Simulation summary

Al4N2PSb (#6) (+0.5% uniaxial strain along [001]) was studied in GGA-PBEsol (remark: doubtful), where its electron-phonon coupling parameter equals 1.131 and its mean free path of electrons at 300 K equals 7.064 nm.

Within HSE06 hybrid DFT, Ga4GeP2Se (#121) is found to have an electron band mass of 0.32 m_0.

Rb2HfBr4I2 (#12) (+2.4% uniaxial strain along [010], other dimensions held) was studied in SCAN, where its calculated bandgap energy equals 3.13 eV.

the Sc-Hf-Mo compound ScHfMo4 (#216) (at 2.5 GPa) was studied in PET-OMat-S (machine-learned potential), where its average volume per atom equals 17.9 Å^3/atom.

Within PET-MAD-S 1.6 (machine-learned potential), Cu2GeSTeSe (#4) is found to have a Hill shear modulus of 23.94 GPa, a Hill Young's modulus EH of 63.73 GPa, a Poisson's ratio νH in the Hill approximation of 0.331, a longitudinal sound velocity vl (polycrystalline) of 4.155 km/s, a transverse wave speed cT in a polycrystalline solid of 2.088 km/s and a Debye temperature from elastic wave velocities of 248.4 K.

Within HSE06 hybrid DFT, MgCrO4 (Cmcm) is found to have a calculated bandgap energy of 3.61 eV.

ordered Sc0.25In0.25Al0.5N (#166) was studied in GGA-PBEsol, where its average volume per atom equals 10.1 Å^3/atom.

Ga7NAs6 (#119) was studied in r2SCAN+SOC, where its directional harmonic mean hole mass ⟨1/mh*⟩⁻¹ equals 0.093 m_0.

Ag4HF3 (#221) was studied in AM05 (remark: without LO-TO splitting), where its maximum zone-center phonon frequency (no LO-TO splitting) equals 267 cm-1.

the Nb-Au compound Nb7Au (#123) (at 8 GPa) was studied in LDA (VWN), where its N(E) within ~0.2 eV of EF equals 0.878 states/eV per atom.

cadmium magnesium zinc sulfide (Cd2Mg3ZnS6) (#1) was studied in GGA-PBEsol, where its longitudinal sound velocity vl (polycrystalline) equals 5.088 km/s, its transverse wave speed cT in a polycrystalline solid equals 2.412 km/s and its Debye temperature from elastic wave velocities equals 285.7 K.

Within HSE06 hybrid DFT, SnZn3Se3Te (#156) (remark: doubtful: it includes the strain energy of another functional's geometry) is found to have a formation energy from the elements of -0.60 eV atom⁻¹.

ordered In0.5Al0.25Ga0.25Se (#121) (on the lattice of In2AlGaTe4) was studied in HSE06 hybrid DFT, where its calculated minimum direct band gap equals 0.874 eV.

Sr3Ca3GeO8 (#12) (+3% biaxial strain in the (001) plane) was studied in HSE06 hybrid DFT, where its calculated bandgap energy equals 3.45 eV.

TiSi3C4 (#38) (+1% biaxial strain in the (001) plane) was studied in M08-SO, where its calculated bandgap energy equals 4.91 eV.

PbBiO2I (#107) was studied in HSE06 hybrid DFT, where its formation energy from the elements equals -1.12 eV atom⁻¹.

alpha-Ga2O3 (#167) (-3.6% biaxial strain in the (10-10) plane) was studied in r2SCAN meta-GGA, where its average volume per atom equals 9.3 Å^3/atom. Experimentally, unstrained Ga2O3 (C2/m) has a volume of 10.44 Å³/atom (273 K, diffraction).

Within PET-OMAD-S (machine-learned potential), magnesium mercury zinc telluride (MgHgZnTe3) (#8) is found to have an average volume per atom of 31.9 Å^3/atom.

layered LiCoO2 (+2.4% uniaxial strain along [1-100]) was studied in PET-MAD-S 1.6+D3(BJ) (machine-learned potential), where its total energy per atom referenced to zero strain equals 4.387 meV per atom and its uniaxial stress (tension positive) equals 7.478 GPa.

potassium scandium fluoride (K2ScF5) (#123) was studied in PET-MAD-S 1.6 (machine-learned potential), where its bulk modulus equals 26 GPa.

magnesium tantalum oxide (MgTa2O6) (#12) was studied in r2SCAN meta-GGA, where its average volume per atom equals 12.4 Å^3/atom. Measurements on MgTa2O6 (P42/mnm) find a volume of 11.38 Å³/atom (diffraction).

Within vdW-DF2, TiSi2Se6 (#162) is found to have an elastic constant C33 of 93.10 GPa, an elastic constant C44 of 29.90 GPa, a Poisson's ratio νH in the Hill approximation of 0.295, a longitudinal sound velocity vl (polycrystalline) of 4.650 km/s, a transverse wave speed cT in a polycrystalline solid of 2.506 km/s and a Debye temperature from elastic wave velocities of 291.3 K.

the Mo-Cr-Mn compound Mo2CrMn3 (#166) (+1% biaxial strain in the (0001) plane) was studied in r2SCAN meta-GGA, where its lowest zone-center optical phonon frequency (negative if imaginary) equals 130.7 cm-1.

Within DFT-LDA, Ni2GeSb (#187) is found to have an average volume per atom of 14.9 Å^3/atom.